DFT results

MgZn3O4 in Amm2 / rigid-ion Morse (force field) / atomic volume 12 Å³/atom
HfCr3N4 in Pm-3m / DFT-PBEsol (remark: not the ground state) / average DOS within approximately ±0.2 eV of the Fermi level 0.492 states/eV per atom / spin polarization near E_F 45.49 % / maximum local spin moment 2.557 μB
HfSnS4 in P-3m1 / HSEsol / calculated minimum vertical band gap 2.372 eV
W2Mo2S7Te in P3m1, (0001) biaxial strain, ε = +1.5% / PBE+D3(BJ) / strain energy E_s 6.515 meV per atom / average of the two in-plane principal stresses (tension taken as positive) 3.911 GPa
MgHgSe2 in P6_3mc / PET-OMat-S (machine-learned potential) / atomic volume 29 Å³/atom
HfWO5 in I4mm, at 10 GPa / DFT (LDA) / calculated minimum vertical band gap 1.666 eV
Zn2Mn2SeTe3 in P3m1 / WC / net magnetization 1.2 Bohr magnetons per atom
TiNiGe in Pnma / DFT-PBE / net magnetization 0.0 Bohr magnetons per atom
SiGe in P-6m2, -1.6% biaxial strain in the (0001) plane / DFT-PBE / strain energy E_s 6.991 meV per atom / average of the two in-plane principal stresses (tension taken as positive) -3.270 GPa
B2 CsCl / revPBE / atomic volume 38 Å³/atom; vs experiment: volume 34.84 Å³/atom (diffraction)
A15 Nb3Ge in Pm-3n / DFT-PBEsol / ΔH_f -0.3 eV per atom
half-Heusler DyPtBi, +1% equibiaxial strain in (001), other strain components zero / AM05+U / calculated bandgap 0.0 eV
LiTlCl3 in Fm-3m / DFT-PBEsol / atomic volume 32 Å³/atom
orthorhombic WP / DFT-PBE / calculated bandgap 0.0 eV; vs experiment: band gap 0 eV (a metal, no gap)
CsHfBr3 in P6_3/mmc / DFT-PBEsol / atomic volume 31 Å³/atom
VPtS2Se2 in P-3m1 / WC (remark: doubtful: it includes the strain energy of another functional's geometry) / ΔH_f -0.6 eV per atom
Ru2CoNiSi8 in P2/m, 1.5 GPa / r2SCAN+rVV10 / average DOS within approximately ±0.4 eV of the Fermi level 0.359 states/eV per atom
MnP-type NiSi / DFT-PBE / DOS(E_F) 0.262 states/eV per atom
Sr2AlTaO6 in P4/mmm / DFT (r2SCAN) / ΔH_f -3.4 eV per atom
In2Al3As5 in C2, -1% biaxial strain in the (001) plane / DFT-PBE / average electron effective mass 0.06 m_0
AgAuBr2 in R-3m / SCAN (remark: doubtful: it includes the strain energy of another functional's geometry) / ΔH_f -0.1 eV per atom
InAl2P3 in P3m1, (0001) biaxial strain, ε = -3.6% / DFT-PBE / average electron effective mass 0.33 m_0
K2B2MnO6 in R-3m / PBE+U / net magnetization 0.0 Bohr magnetons per atom
TiPtSi2 in Pmmm, -3.6% uniaxial strain along [010] / PET-OMat-S (machine-learned potential) / strain energy E_s -6.084 meV per atom / σ_uniaxial (tensile > 0) 5.769 GPa
ZrW2MoN4 in P2/m, under uniaxial strain of +1.6% in the [100] direction / DFT-PBEsol / a 5.067 Å / b-axis length 2.867 Å / unit-cell parameter c 5.751 Å / calculated density 12.14 g/cc / avg. NN distance r_NN 2.175 Å / min. Zr–1NN distance 2.260 Å
Sn3Si7 in I-4m2, under uniaxial strain of -1.5% in the [001] direction / DFT (r2SCAN) / a 4.075 Å / unit-cell parameter c 28.71 Å / calculated density 3.851 g/cc / avg. NN distance r_NN 2.465 Å / min. Si–1NN distance 2.400 Å / maximum distance from Si to its first-shell neighbors 2.554 Å
C in R-3m, +2% biaxial strain in the (0001) plane / DFT (LDA) (remark: without LO-TO splitting) / highest Γ-point phonon frequency 1494 cm^-1; vs experiment: unstrained C (diamond, Fd-3m): highest zone-centre phonon 1332 cm⁻¹ (single crystal, T2g, Raman)
Ag2In in Cm, +2.4% biaxial strain in the (001) plane, other dimensions held / DFT-PBE / average DOS within approximately ±0.2 eV of the Fermi level 0.267 states/eV per atom / strain energy E_s 10.18 meV per atom / average of the two in-plane principal stresses (tension taken as positive) 3.183 GPa
MnBO3 in R-3c / DFT-PBEsol / calculated bandgap 0.0 eV
Cd3SSeTe in Cm / Stillinger-Weber (force field) / lowest zone-center optical phonon frequency (negative if imaginary) 54.41 cm^-1
rock salt MnTe / DFT-PBE (remark: not the ground state) / atomic volume 24 Å³/atom; vs experiment: volume 26.73 Å³/atom (diffraction)
InGaNAs in Cm / revPBE+D3(BJ) / ΔH_f 0.1 eV per atom